AuAgNi8 (P2/m) / HSE06 hybrid DFT (remark: doubtful: the cell isn't fully relaxed) / net magnetic moment μ 0.75 Bohr magnetons per atom
Ni3Mg2Si Laves phase / PBEsol+DMFT / largest long-lived d-shell local moment in the paramagnetic state 0.043 Bohr magnetons / maximum instantaneous local moment of a d shell 0.928 Bohr magnetons / quasiparticle mass enhancement 1.227
VCdCaO4 (Cm) / r2SCAN meta-GGA / ⟨dNN⟩ (Ca site, 5-fold coordination) 2.256 Å
CsLiCd3O4 (Cm) / DFT-LDA / electron effective mass 0.22 m₀
Ga2AlNAs2 (I-4m2), at 10 GPa / SOGGA11 / calculated VBM–CBM gap 0.23 eV
GaZr2C (R3m) / PET-OMat-S (machine-learned potential) / minimum optical phonon frequency ω_min at the Γ point (imaginary modes negative) 89.64 cm⁻¹
Rh2InSi (P4/mmm), constrained to the MgRh2Si lattice / r2SCAN meta-GGA / resistivity ρ at 300 K 16.3 uOhm cm
Zn4Mg3Te7 (R3m) / DFT (PBEsol) / formation enthalpy -0.57 eV/atom
TiRhAs (F-43m), -1% uniaxial strain along [111] / MACE-MPA-0 (machine-learned potential) / volume 17.2 A^3/atom; vs measured: unstrained TiRhAs (Pnma): volume 14.88 Å³/atom (diffraction)
Sr2Li3NaO4 (Cm) / r2SCAN meta-GGA / ε(0) 11.5
SnSrS2 (P2_1/m) / r2SCAN meta-GGA (remark: doubtful) / average electronic part of the relative permittivity 8.088 / zero-frequency electronic refractive index (directional average) 2.844
GaBaSi (P-6m2), constrained to the BaCuSi lattice / SG4 / ρλ perpendicular to the c-axis 15.37 10⁻¹⁶ Ω m² / out-of-plane (c-axis) ρλ product 44.40 10⁻¹⁶ Ω m²
Sr2MgB2S6 (C2/m) / r2SCAN meta-GGA / electron effective mass 0.82 m₀
Hf2CCd (R3m) / DFT (PBEsol) / volume 17.1 A^3/atom
Sn2NaAgCl6 (R3) / DFT (PBEsol) / reciprocal of the direction-averaged inverse hole effective mass 1.589 m₀ / Voigt–Reuss–Hill shear modulus 2.55 GPa / Young's modulus E in the Hill approximation 7.31 GPa / elastic constant C11 25.85 GPa / elastic constant C12 22.12 GPa
CdAs2 (I4122), -2.4% uniaxial strain along [110] / r2SCAN meta-GGA / minimum optical phonon frequency ω_min at the Γ point (imaginary modes negative) 50.91 cm⁻¹ / average κL at 300 K 3.691 W/(m K) / lattice contribution to the thermal conductivity normal to the c axis at 300 K 2.831 W/(m K) / phonon thermal conductivity along the c-axis at 300 K 5.412 W/(m K) / average lattice thermal conductivity of the isotopically pure crystal at 300 K 3.718 W/(m K)
Pt2ZrS2Te4 (P3m1) / r²SCAN+rVV10 / calculated VBM–CBM gap 0.00 eV
Zn3PdNi2Sc6 (Cmmm) / HSE06 hybrid DFT / formation enthalpy -0.54 eV/atom
Mn2SrP2 (P-3m1), constrained to the CaMn2P2 lattice / LDA+U / average DOS within approximately ±0.2 eV of the Fermi level 0.875 states/eV per atom / spin polarisation of the electronic states near the Fermi level -17.52 % / maximum spin magnetic moment on a single atom 1.288 Bohr magnetons
MgFeNi2C (P4/mmm), -1.5% uniaxial strain along [100], other dimensions held / DFT-LDA / net magnetic moment μ 0.00 Bohr magnetons per atom
Pb7SnNi2 (C2) / r2SCAN meta-GGA / formation enthalpy 0.09 eV/atom
NbTaP2 (Pmm2), (010) in-plane biaxial strain of +1.5% / r²SCAN+rVV10+SOC / average DOS within approximately ±0.2 eV of the Fermi level 0.100 states/eV per atom / E_strained − E_unstrained 7.530 meV per atom / half-trace of the in-plane stress tensor (compression negative) 5.033 GPa
Co2TaTiSi2 (Amm2) / r2SCAN meta-GGA (remark: without LO-TO splitting) / highest optical phonon frequency at Γ 440 cm⁻¹
Na3SeO4H (P-43m) / DFT-LDA / reciprocal of the direction-averaged inverse hole effective mass 1.315 m₀
AgCoBa2N (P4/mmm) / HSE06 hybrid DFT / calculated VBM–CBM gap 0.00 eV
GaCsSe2 (C2/c) / DFT (PBEsol) / calculated minimum direct energy gap 2.503 eV
TiGe2 (P6_222) / r²SCAN-L / average DOS within approximately ±0.2 eV of the Fermi level 0.469 states/eV per atom
In2IrLa (Cmcm) / OFR2 / volume 22.8 A^3/atom
KC2O2 (C2/m) / HLE16 / average electronic part of the relative permittivity 2.192 / zero-frequency electronic refractive index (directional average) 1.480
Al2Pt2VTa (P-4m2) / r2SCAN meta-GGA / calculated VBM–CBM gap 0.24 eV
Sr5N2S2 (C2/m) / r2SCAN meta-GGA (remark: doubtful) / ε(0) 16.3
CaBr2 (R-3m) / r²SCAN+D3(BJ) / volume 32.4 A^3/atom; vs measured: CaBr2 (Pnnm): volume 32.74 Å³/atom (diffraction)